Q: What does DFT-PBEsol give for Al2Sc [P63/mmc]?
A: The e-ph resistivity at room temperature (I ∥ ab) is 19.86 μΩ-cm, the c-axis ρe-ph at room temperature is 17.04 μΩ-cm, the λ is 0.248 and the electronic MFP λe (T = 300 K) is 8.189 nm.

Task: estimate the DFT-r2SCAN result for Al3Ru2Ti [P4/mmm] (at the lattice parameters of TiCo2Al3).
Answer: e-ph resistivity at room temperature (I ∥ ab) 11.76 μΩ-cm, c-axis ρe-ph at room temperature 22.63 μΩ-cm, λ 0.355 and electronic MFP λe (T = 300 K) 6.605 nm

Task: estimate the DFT-PBEsol result for La3S2Se [P-3m1] (at the lattice parameters of Y3SeS2).
Answer: e-ph resistivity at room temperature (I ∥ ab) 11.79 μΩ-cm, c-axis ρe-ph at room temperature 11.63 μΩ-cm, λ 0.308 and electronic MFP λe (T = 300 K) 10.83 nm

Q: What does DFT-PBEsol give for Ti4C3 [R3m] (remark: doubtful)?
A: The e-ph resistivity at room temperature (I ∥ ab) is 66.11 μΩ-cm, the c-axis ρe-ph at room temperature is 477.3 μΩ-cm, the λ is 1.212 and the electronic MFP λe (T = 300 K) is 7.152 nm.

In the lab, SnV3 (A15, Pm-3n) shows an electron–phonon coupling constant of 0.48.
Q: What does DFT-PBEsol give for SnV3 [P4/mmm]?
A: The e-ph resistivity at room temperature (I ∥ ab) is 35.07 μΩ-cm, the c-axis ρe-ph at room temperature is 50.52 μΩ-cm, the λ is 0.368 and the electronic MFP λe (T = 300 K) is 3.456 nm.

Task: estimate the DFT-r2SCAN result for Ni2CuSn [I4/mmm].
Answer: e-ph resistivity at room temperature (I ∥ ab) 9.145 μΩ-cm, c-axis ρe-ph at room temperature 6.058 μΩ-cm, λ 0.274 and electronic MFP λe (T = 300 K) 12.19 nm

Task: estimate the DFT-PBEsol result for NiAs-type PV (initialized in the NiAs-type phase).
Answer: e-ph resistivity at room temperature (I ∥ ab) 37.64 μΩ-cm, c-axis ρe-ph at room temperature 22.34 μΩ-cm, λ 0.329 and electronic MFP λe (T = 300 K) 5.237 nm

Q: What does DFT-r2SCAN give for NbTa2W3 [P4/mmm]?
A: The e-ph resistivity at room temperature (I ∥ ab) is 6.643 μΩ-cm, the c-axis ρe-ph at room temperature is 8.023 μΩ-cm, the λ is 0.450 and the electronic MFP λe (T = 300 K) is 11.02 nm.

Q: What does DFT-r2SCAN give for TiW5Sb2 [P-4m2]?
A: The e-ph resistivity at room temperature (I ∥ ab) is 22.76 μΩ-cm, the c-axis ρe-ph at room temperature is 28.39 μΩ-cm, the λ is 0.562 and the electronic MFP λe (T = 300 K) is 4.803 nm.

Q: What does DFT-r2SCAN give for BaPd2SrZn2 [P-3m1]?
A: The e-ph resistivity at room temperature (I ∥ ab) is 11.53 μΩ-cm, the c-axis ρe-ph at room temperature is 51.10 μΩ-cm, the λ is 0.267 and the electronic MFP λe (T = 300 K) is 12.63 nm.

Q: What does DFT-r2SCAN give for TiNi4Al5 [P4/mmm] (on the lattice of CoNi4Al5)?
A: The e-ph resistivity at room temperature (I ∥ ab) is 8.746 μΩ-cm, the c-axis ρe-ph at room temperature is 19.45 μΩ-cm, the λ is 0.240 and the electronic MFP λe (T = 300 K) is 12.72 nm.

As measured, unstrained AlRu (Pm-3m) has a resistivity of 14.3 μΩ cm (polycrystal, 300 K, van der Pauw).
Q: What does DFT-r2SCAN give for B2 AlRu (uniaxial [001] strain of -3.6%)?
A: The e-ph resistivity at room temperature (I ∥ ab) is 6.593 μΩ-cm, the c-axis ρe-ph at room temperature is 6.194 μΩ-cm, the λ is 0.375 and the electronic MFP λe (T = 300 K) is 9.361 nm.